r²SCAN+rVV10 predicts that Pb substituting for Ti in Ti2Cl3I3 (Amm2) (1 in 8) (remark: doubtful: the cells may differ in a second way, such as a distortion that only some of them made, so their differences needn't come from the stated change) has a calculated widest gap near the Fermi level of 0.352 eV and a calculated gap between filled and empty levels of 0.352 eV.
HSE predicts that neutral V(Mg) in tetragonal RbMg4P2As (P4/mmm, no. 123) (supercell of 32 atoms) has a calculated widest gap near the Fermi level of 0.887 eV, a calculated gap between filled and empty levels of 0.000 eV, a net spin moment of the cell of 2 μB and a largest spin moment on one atom of 0.322 μB.
vdW-DF-cx predicts that neutral V(H) in trigonal Cs2NaMnH6 (P-3m1, no. 164) (supercell of 30 atoms) has a calculated widest gap near the Fermi level of 0.952 eV and a calculated gap between filled and empty levels of 0.063 eV.
As measured, MgMoO4 (C2/m) has an optical gap of 4.97 eV (the energy at which the edge's Urbach tails converge, from 100 to 500 K, by optical absorption, on a single crystal). MN15 gives Cd substituting for Mo in wolframite-type MgMoO4 (P2/c) (1 in 4) a calculated widest gap near the Fermi level of 4.247 eV, a calculated gap between filled and empty levels of 4.247 eV, a net spin moment of the cell of 4 μB and a largest spin moment on one atom of 0.749 μB.
Measurements on undoped Zn2TiO4 (cubic inverse spinel, Fd-3m) find an optical gap of 3.44 eV (direct Tauc plot, phase assigned within multiphase powder, diffuse reflectance Tauc plot). DSH gives Hf(Ti) in tetragonal zinc orthotitanate (1 out of 4) a calculated widest gap near the Fermi level of 5.577 eV and a calculated gap between filled and empty levels of 5.577 eV.
r²SCANh predicts that Nb(V) in monoclinic VP2O7 (C2/c, no. 15) (1 out of 4) (remark: doubtful) has a calculated widest gap near the Fermi level of 2.506 eV.
r²SCAN predicts that a neutral La vacancy in BaLaNO (Pca21) (32-atom cell) (remark: doubtful) has a calculated widest gap near the Fermi level of 1.112 eV.
r²SCAN+D3(BJ)-ATM gives neutral V(Ga) (site 1 of 3) in monoclinic In5Ga3Se8 (Pm, no. 6) (supercell of 32 atoms) (remark: doubtful) a calculated widest gap near the Fermi level of 0.391 eV.